First-principles data

compound; symmetry; system; functional; remark; highest-frequency Γ mode without LO–TO splitting [cm⁻¹]; expt.
RhPt; I41/amd, tetragonal; -; DFT-HSE06; without LO-TO splitting; 222; -
Pb4MgTeSe4; I4/m, tetragonal; -; DFT-PBEsol; without LO-TO splitting; 165; -
CuMnAs; P4/nmm, tetragonal; -3% (001) biaxial strain; CHGNet 0.3.0 (machine-learned potential); "not the ground state; without LO-TO splitting"; 197; -
Ce2N2Se; P-3m1, trigonal; -; DFT-r2SCAN; without LO-TO splitting; 468; -
ScAgCd2; Fm-3m, cubic; +0.8% (111) biaxial strain; SevenNet-l3i5 (machine-learned potential); without LO-TO splitting; 161; -
ε-FeSi; P213; +1% biaxial strain in the (001) plane; DFT-PBEsol; without LO-TO splitting; 475; unstrained FeSi (cubic, P213): highest zone-centre phonon = 466 cm⁻¹ (single crystal, 20 K, infrared reflectivity with Kramers-Kronig analysis)
Pd2Al; Cmc21, orthorhombic; -; DFT-r2SCAN; without LO-TO splitting; 343; -
Hf4RhAu; P4/mmm, tetragonal; -; PET-MAD-S 1.6 (machine-learned potential); without LO-TO splitting; 159; -
manganese ditelluride; P-3m1, trigonal; -; DFT (LDA); without LO-TO splitting; 237; MnTe2 (Pa-3): highest zone-centre phonon = 183 cm⁻¹ (single crystal, polarised Raman scattering)
ordered AgIn0.5Ga0.5Se2; I-4, tetragonal; -; DFT-r2SCAN; without LO-TO splitting; 236; -
TiIrCo4; F-43m, cubic; -; DFT-PBEsol; without LO-TO splitting; 409; -
CsSrH2F; P4/mmm, tetragonal; constrained to the CsCaH2F lattice; SOGGA; without LO-TO splitting; 1335; -
ordered Sn0.25Si0.375Ge0.375; Pm, monoclinic; under uniaxial strain of +1% in the [001] direction; DFT-r2SCAN; without LO-TO splitting; 391; -
NaVI3; P63/mmc; -; DFT-PBEsol; "not the ground state; without LO-TO splitting"; 248; -
BeZn2S2Te; Imm2, orthorhombic; -; DFT-PBEsol; without LO-TO splitting; 519; -
Ti2Ge; P63/mmc, hexagonal; constrained to the Ti2Sn lattice; PET-OMat-S (machine-learned potential); without LO-TO splitting; 234; -
TiMoGeC3; P3m1, trigonal; +1.6% biaxial strain in (0001), no Poisson relaxation; DFT-PBEsol; without LO-TO splitting; 738; -
CaAgSeI; R-3m, rhombohedral; -; PET-OMat-S+D3(BJ) (machine-learned potential); without LO-TO splitting; 234; -
MgScTi; P3m1, trigonal; constrained to the MgScZr lattice; DFT-PBEsol; without LO-TO splitting; 227; -
MgRh5; P-62m, hexagonal; -; HSE03; without LO-TO splitting; 319; -
BaPt2Zn3; P6/mmm; -; DFT-PBEsol; without LO-TO splitting; 209; -
TaW2MoP4; P3m1; -; DFT-PBEsol; without LO-TO splitting; 450; -
TiHfNiAu; P4mm, tetragonal; -; SevenNet-l3i5 (machine-learned potential); without LO-TO splitting; 198; -
MgZrNi2; P4/mmm; -; DFT (LDA); without LO-TO splitting; 302; -
Ca2Rh3As; R-3m, rhombohedral; +0.5% (0001) biaxial strain; PET-OMAD-S (machine-learned potential); without LO-TO splitting; 274; -
MgMoO4; P21/c; -; DFT-r2SCAN; without LO-TO splitting; 1017; -
AuPbTeF; P4/nmm, tetragonal; at 6 GPa; DFT-r2SCAN; without LO-TO splitting; 245; -
RbSrSb; P4/nmm; -; DFT-r2SCAN; without LO-TO splitting; 139; -
double perovskite strontium aluminum tantalate; -; +2.4% strain along [001], no Poisson relaxation; PET-OMat-S (machine-learned potential); without LO-TO splitting; 811; -
Mg3AsBr3; Pm; -; DFT-PBEsol; without LO-TO splitting; 355; -
AuBi; Cmcm; -; PET-OMAD-S (machine-learned potential); without LO-TO splitting; 154; -
CaInO2I; C2/m; -; r2SCAN+D3(BJ)-ATM; without LO-TO splitting; 561; -